We ran PBE on trigonal Te (remark: doubtful) and found that its Hill-averaged shear modulus GH is 16.89 GPa, its E_Hill is 40.92 GPa, its C11 is 34.08 GPa, its C12 is 7.97 GPa, its C13 is 21.40 GPa and its C33 is 66.39 GPa. In the lab, it shows a shear modulus of 16 GPa (trigonal), a Young's modulus of 41 GPa, a C11 of 32.7 GPa (trigonal, single crystal, constant electric field), a C12 of 8.6 GPa (trigonal, single crystal), a C13 of 26 GPa and a C33 of 72.2 GPa (trigonal, single crystal).

When ZrHf3O8 (P-42m) is calculated with PBE, the atomic volume is 11.3 Å³ per atom.

When ilmenite-type LiTaO3 (R-3) is calculated with r²SCAN, the ρ is 7.012 g/cm³, the ⟨dNN⟩ is 1.954 angstrom, the unit cell dimension a is 5.213 angstrom, the cell length c is 14.24 angstrom and the Ta-site bond length averaged over the 6 nearest neighbours is 1.999 angstrom. As measured, LiTaO3 (R3c) has a density of 7.4 g/cm³ (single crystal).

We ran PET-OMAD-S (machine-learned potential) on AgCuSn (I4mm) and found that its C11 is 80.33 GPa, its C12 is 91.73 GPa, its C13 is 85.16 GPa, its C33 is 158.1 GPa and its C44 is 24.90 GPa.

We ran PBEsol on ZrGeO4 (P-421m) and found that its lowest q = 0 optical phonon frequency ν_opt (minus sign if imaginary) is 74.78 cm^-1, its ⟨ε∞⟩ is 4.981, its orientationally averaged refractive index in the long-wavelength limit is 2.232 and its linear birefringence (e-ray index minus o-ray index) is 0.123.

When HfGeSi2O8 (C222) is calculated with MACE-MPA-0 (machine-learned potential), the atomic volume is 10.6 Å³ per atom.

When GaTh2H4 (I4/mcm) is calculated with r²SCAN+SOC, the density of states within about 0.4 eV of the Fermi energy is 0.233 states/eV per atom.

When RuSrBaO4 (I4mm) is calculated with SevenNet-0 (machine-learned potential), the atomic volume is 15.0 Å³ per atom.